thortveitite-type Y2Si2O7, (110) slab, film thickness 5.4 Å by HSE06@PBE => CBM depth below vacuum 2.01 eV
CdTeMoO6 (space group P-42_1m, no. 113), freestanding sheet, 2-layer slab by HSE06@PBE => CBM depth below vacuum 4.33 eV
Ga4Se3S (space group Cm, no. 8), freestanding sheet, 1-layer-thick film by HSE06@PBE (remark: doubtful) => CBM depth below vacuum 3.36 eV
GaN, film with its surfaces parallel to the (10-10) planes, ca. 8 Å thick, outermost gallium exchanged for boron by PBE => CBM depth below vacuum 3.84 eV
In2O3 (space group C2/m, no. 12), (001) slab, film thickness 13.2 Å by vdW-DF2 => CBM depth below vacuum 6.08 eV [measured: In2O3 (Ia-3): electron affinity 4.5 eV]
ScGaAlN3 (space group P3m1), (11-20) surface, 6.1 Å film by PBE => CBM depth below vacuum 3.51 eV
Ga2TeS, freestanding sheet by PBE (remark: doubtful) => CBM depth below vacuum 3.98 eV
ZnCdSe2 (space group R3m, no. 160), (11-20) slab, film thickness 4.2 Å by revPBE+D3(BJ) => CBM depth below vacuum 3.40 eV
CdPbSSe (space group R3m), (11-20) surface, 8.1 Å film by PBEsol => CBM depth below vacuum 3.68 eV
Pb3Sn4GeSe8, freestanding sheet by LDA (remark: doubtful) => CBM depth below vacuum 3.44 eV
m-ZrO2, (010) slab, film thickness 7.8 Å by LDA => CBM depth below vacuum 1.79 eV [measured: ZrO2 (phase not stated): electron affinity 2.5 eV]
ferroelectric TaLiO3 (space group R3c, no. 161), (11-20) slab, film thickness 5.1 Å by PBEsol => CBM depth below vacuum 2.48 eV
AlGaAsSb (space group P3m1, no. 156), (11-20) slab, film thickness 4.2 Å by r2SCAN => CBM depth below vacuum 3.70 eV
Pb3STe2 (space group I4/mmm, no. 139), (100) slab, film thickness 4.5 Å by r2SCAN => CBM depth below vacuum 3.53 eV
B1 LiF, (001) slab, film thickness 22.0 Å by rSCAN => CBM depth below vacuum 0.44 eV [measured: LiF (Fm-3m): electron affinity 1 eV (nanostructure, 15 nm nanocrystalline film on Si(001), not epitaxial, (e)]
CrOCl (space group Pmmn), sheet, 1 layer by HSEsol => CBM depth below vacuum 4.31 eV
orthorhombic GeSe, freestanding sheet, 4-layer slab by rVV10 => CBM depth below vacuum 3.85 eV [measured: GeSe (Pnma): electron affinity 4.27 eV (ionisation energy less the band gap)]
HfSiO4 (space group F-43m, no. 216), (110) slab, film thickness 11.7 Å by HSE06@PBE => CBM depth below vacuum 4.25 eV
zinc-blende AlN, (110) slab, film thickness 4.6 Å by r2SCAN => CBM depth below vacuum 3.24 eV [measured: AlN (wurtzite, P63mc): electron affinity 1.9 eV (298 K)]
BAs (space group P6_3/mmc, no. 194), freestanding sheet, 1-layer-thick film by HSEsol => CBM depth below vacuum 4.08 eV
4H-SnS2 (space group P6_3mc, no. 186), freestanding sheet, 4-layer slab by PBE+D3(BJ) (remark: doubtful) => CBM depth below vacuum 5.33 eV [measured: SnS2 (P-3m1): electron affinity 4.16 eV (single crystal, 300 K, slight surface contamination, possible band bending, XPS and IPES)]
CsNaCl2 (space group R-3m), (11-20) surface, 4.4 Å film by SCAN => CBM depth below vacuum 0.92 eV
2H-WTe2 (space group P63/mmc), sheet, 4 layers by rev-vdW-DF2 => CBM depth below vacuum 3.96 eV
Na6SbBi (space group P-6m2, no. 187), (11-20) slab, film thickness 5.4 Å by PBE => CBM depth below vacuum 2.56 eV
scheelite-type ReAgO4, (001) slab, film thickness 8.7 Å by r2SCAN => CBM depth below vacuum 5.16 eV
BiTlSeTe (space group R3m, no. 160), (11-20) slab, film thickness 8.7 Å by r2SCAN => CBM depth below vacuum 3.64 eV
PbZn2GeO4, freestanding sheet by PBE (remark: doubtful) => CBM depth below vacuum 2.51 eV
GaAlSe2, freestanding sheet by LAK (remark: doubtful) => CBM depth below vacuum 3.32 eV
GaIn2N3 (space group Cmc2_1, no. 36), (100) slab, film thickness 5.2 Å by PBE => CBM depth below vacuum 4.67 eV
Cs2PtC2 (space group P-3m1), (11-20) surface, 11.5 Å film by PBE => CBM depth below vacuum 1.18 eV
GaP, film with its surfaces parallel to the (110) planes, slab thickness of about 10 Å by PBEsol => CBM depth below vacuum 4.46 eV
cristobalite-type BAsO4 (space group I-4), (100) surface, 9.0 Å film by HSE06@PBE => CBM depth below vacuum 4.80 eV